DFT results

Crystal  Symmetry  System  Functional  Remark  Enthalpy of formation [eV atom⁻¹]  measured
Ga6TeSe2S3  P3m1  -  BEEF-vdW  -  -0.59  -
BaCaRuBO6  F-43m  -  SevenNet-l3i5 (machine-learned potential)  not the ground state  -1.58  -
ScFe2AlO6  P4/mmm  -  GGA-PBEsol  -  -1.52  -
Cs2NpBr6  Fm-3m  -  r²SCAN  doubtful: the cell isn't fully relaxed  -2.01  formation enthalpy -1682.3 kJ/mol (298.15 K)
Na2CdSiSe4  I-42m  -  MS0  -  -0.80  -
K2VFCl4  P4/mmm  -  OFR2  doubtful: it includes the strain energy of another functional's geometry  -2.06  -
Y2FeCo3  R-3m  -  PET-OMat-S (machine-learned potential)  -  -0.17  -
YIr2Zn3  P6/mmm  -  r2SCAN+rVV10  -  -0.46  -
Fe8GaN4  I4/m  -  MACE-MPA-0 (machine-learned potential)  -  -0.03  -
CsPH  P1  -  r²SCAN  -  -0.44  -
Na3Ba2SrAsSb2  Amm2  -  PBEsol+D3(BJ)  doubtful: it includes the strain energy of another functional's geometry  -0.87  -
PdNiCuSn  Pmmm  -  MACE-MPA-0 (machine-learned potential)  -  -0.23  -
VMnFeGa  F-43m  -  PET-OMat-S (machine-learned potential)  -  -0.25  -
Ti2Co3Zn  R-3m  -  SevenNet-l3i5 (machine-learned potential)  -  -0.28  -
W3MoSe8  P-6m2  -  r2SCAN+rVV10  doubtful: it includes the strain energy of another functional's geometry  -0.64  -
TaTiCo3Cu  R3m  -  AM05  doubtful: it includes the strain energy of another functional's geometry  -0.20  -
Ga2Al2B3As7  R3m  -  MACE-MPA-0 (machine-learned potential)  -  -0.04  -
Ca3Al2S5Se  R3  -  r²SCAN  -  -1.73  -
Ag3BrI2  Imm2  -  r²SCAN  -  -0.45  -
SnHg3Se4  I4/mmm  -  GGA-PBEsol  -  -0.22  -
Fe3Si4  C2/m  ferromagnetic  DFT-LDA  doubtful: it includes the strain energy of another functional's geometry  -0.31  -
K2Pt4SeS5  Cm  -  PET-OMat-S (machine-learned potential)  -  -0.68  -
CsUAuTe3  Cmcm  -  PET-OMat-S (machine-learned potential)  -  -0.76  -
Ag3BiSe4  Pc  -  GGA-PBEsol  -  -0.01  -
WZnSi2  I-4m2  -  SevenNet-0 (machine-learned potential)  -  -0.06  -
Ga2Hf2O7  C2/m  -  r²SCAN  -  -2.78  -
B2 VRu  Pm-3m  starting from the CsCl-type structure  RPA@r2SCAN  -  -0.29  -
lead metavanadate  P-31m  -  DFT-LDA  doubtful: it includes the strain energy of another functional's geometry  -2.38  PbV2O6 (Pnma): formation enthalpy -1842 kJ/mol, or -2.121 eV/atom (room-temperature solution calorimetry)
ScTe2  Immm  -  r²SCAN  -  -1.13  -
Zr3Si4C7  R3m  -  SOGGA  doubtful: it includes the strain energy of another functional's geometry  0.00  -
Pd2Ga  C2/m  -  r2SCAN+SOC  -  -0.59  Pd2Ga (Pnma): formation enthalpy -193.2 kJ/mol (powder, direct synthesis calorimetry)
MgHgSe2  C2/c  -  GGA-PBEsol  -  -0.67  -